First-principles data

With PBE, we obtain for cubic WSe$_{3}$ (space group No. 221) a volume of 30.2 Å³ per atom.
With WC, we obtain for tetragonal Ag$_{2}$Ga$_{3}$Al$_{3}$ (space group No. 115) (remark: doubtful: it includes the strain energy of another functional's geometry) a formation energy of 0.03 eV per atom.
With r²SCAN, we obtain for monoclinic Ga$_{2}$Al$_{2}$SnO$_{8}$ (space group No. 12) (+1% (100) biaxial strain) an energy relative to the unstrained cell of 2.413 meV/atom and a mean in-plane stress, positive in tension of 3.449 GPa.
With r²SCAN, we obtain for orthorhombic TaNbP$_{2}$ (space group No. 44) ((001) in-plane biaxial strain of +1.5%, no out-of-plane cell relaxation) an energy relative to the unstrained cell of 10.91 meV/atom and a mean in-plane stress, positive in tension of 7.292 GPa.
Calculations on tetragonal SrCu$_{2}$Sb$_{2}$ (space group No. 129) with LDA yield a calculated band gap of 0.00 eV. Measurements on it find a band gap of 0 eV (a metal, no gap).
With PBEsol, we obtain for tetragonal Mo$_{2}$RuCo (space group No. 123) a bulk modulus of 291 GPa.
Calculations on orthorhombic Cd$_{2}$Zn$_{6}$SeS$_{5}$Te$_{2}$ (space group No. 35) (+1% (001) biaxial strain) with PBE+D3 yield a hole mass (harmonic mean over directions) of 0.282 m_e.
Calculations on orthorhombic VPdGa (space group No. 38) with PBE yield a net magnetic moment of 0.00 μB per atom.
With rVV10, we obtain for hexagonal InBN$_{2}$ (space group No. 187) (remark: doubtful) a lattice constant c of 6.784 Å.
With HSE06@PBE, we obtain for beta-Si$_{3}$N$_{4}$ (space group No. 176) (+1% (10$\bar{1}$0) biaxial strain) a calculated band gap of 5.52 eV. Measurements on unstrained Si3N4 (amorphous) find a band gap of 5.0 eV (approximate value).
With LDA, we obtain for orthorhombic InPO$_{4}$ (space group No. 62) (uniaxial [010] strain of -2.4%) a volume of 12.0 Å³ per atom. When unstrained InPO4 (Cmcm) is measured, the volume is 11.75 Å³/atom (diffraction).
Calculations on tetragonal Hg$_{4}$SnSe$_{5}$ (space group No. 139) with PBEsol yield a density of states within about 0.2 eV of the Fermi level of 0.338 states/eV per atom.
With PBE+D3(BJ), we obtain for rutile SnO$_{2}$ (space group No. 136) a calculated band gap of 0.84 eV. Experimentally, it has a band gap of 3.6 eV (n-type).
With WC, we obtain for Cd2MgS3 (space group P3m1) (+3.6% biaxial strain in the (0001) plane, other dimensions held) a mean electron effective mass of 0.15 electron masses.
Calculations on D019 Ti$_{3}$Al (-1.5% (0001) biaxial strain) with EAM (force field) yield a volume of 16.9 Å³ per atom. In experiments on unstrained Ti3Al (P63/mmc), the volume is 16.72 Å³/atom (300 K, diffraction).
Calculations on wurtzite ZnS (uniaxial [0001] strain of -0.5%) with PET-OMAD-S (machine-learned potential) yield a volume of 19.2 Å³ per atom. In the lab, unstrained ZnS (P63mc) shows a volume of 19.81 Å³/atom (diffraction).